Computed values

Crystal  Symmetry  Theory  Result  lab value
MoGe2  Pnma  the RPA on formation and cohesion (on PBEsol's orbitals)  cohesive energy E_coh from ACFDT-RPA 4.79 eV atom⁻¹; RPA formation energy -0.21 eV atom⁻¹  -
Sc2SnC  P63/mmc  the RPA on formation and cohesion (on PBEsol's orbitals)  cohesive energy E_coh from ACFDT-RPA 5.12 eV atom⁻¹  -
YPd2Sn  Fm-3m  the RPA on formation and cohesion (on PBEsol's orbitals)  cohesive energy E_coh from ACFDT-RPA 4.50 eV atom⁻¹  -
tetragonal KCdAs  P4/nmm, no. 129  the RPA on formation and cohesion (on PBEsol's orbitals)  cohesive energy E_coh from ACFDT-RPA 2.02 eV atom⁻¹  -
cubic K2LiRhF6  Fm-3m, no. 225  the RPA on formation and cohesion (on PBEsol's orbitals)  cohesive energy E_coh from ACFDT-RPA 3.76 eV atom⁻¹; RPA formation energy -2.55 eV atom⁻¹  -
Nowotny–Juza LiCdAs  -  the RPA on formation and cohesion (on PBEsol's orbitals)  cohesive energy E_coh from ACFDT-RPA 2.28 eV atom⁻¹  -
chalcopyrite CuGaS2  -  the RPA on formation and cohesion (on PBEsol's orbitals)  cohesive energy E_coh from ACFDT-RPA 3.53 eV atom⁻¹; RPA formation energy -0.72 eV atom⁻¹  -
wurtzite AlN  P63mc  the RPA on formation and cohesion (on PBEsol's orbitals)  cohesive energy E_coh from ACFDT-RPA 5.56 eV atom⁻¹; RPA formation energy -1.55 eV atom⁻¹  cohesive energy 5.85 eV per atom (with the zero-point energy taken out), formation enthalpy -318 kJ/mol (hexagonal, 298 K)
tetragonal MgCoSi  P4/nmm, no. 129  the RPA on formation and cohesion (on PBEsol's orbitals)  cohesive energy E_coh from ACFDT-RPA 3.67 eV atom⁻¹  -
hexagonal TiTcSi  P-62m, no. 189  the RPA on formation and cohesion (on PBEsol's orbitals)  cohesive energy E_coh from ACFDT-RPA 6.00 eV atom⁻¹  -
rock-salt MgS  Fm-3m, no. 225  the RPA on formation and cohesion (on PBEsol's orbitals)  cohesive energy E_coh from ACFDT-RPA 3.74 eV atom⁻¹; RPA formation energy -1.72 eV atom⁻¹  cohesive energy 739 kJ/mol (heats of formation), formation enthalpy -346 kJ/mol (298.15 K)
cubic Pd3In  Pm-3m, no. 221  the RPA on formation and cohesion (on PBEsol's orbitals)  cohesive energy E_coh from ACFDT-RPA 3.73 eV atom⁻¹  -
beta-BaZn2As2  I4/mmm  the RPA on formation and cohesion (on PBEsol's orbitals)  cohesive energy E_coh from ACFDT-RPA 2.69 eV atom⁻¹  -
orthorhombic ScZrSi2  Amm2, no. 38  the RPA on formation and cohesion (on PBEsol's orbitals)  cohesive energy E_coh from ACFDT-RPA 5.44 eV atom⁻¹  -
tetragonal Y2InGe2  P4/mbm, no. 127  the RPA on formation and cohesion (on PBEsol's orbitals)  cohesive energy E_coh from ACFDT-RPA 4.33 eV atom⁻¹  -
B2 RuGa  -  the RPA on formation and cohesion (on PBEsol's orbitals)  cohesive energy E_coh from ACFDT-RPA 4.90 eV atom⁻¹; RPA formation energy -0.33 eV atom⁻¹  formation enthalpy -70.8 kJ/mol (powder, high-temperature direct synthesis calorimetry)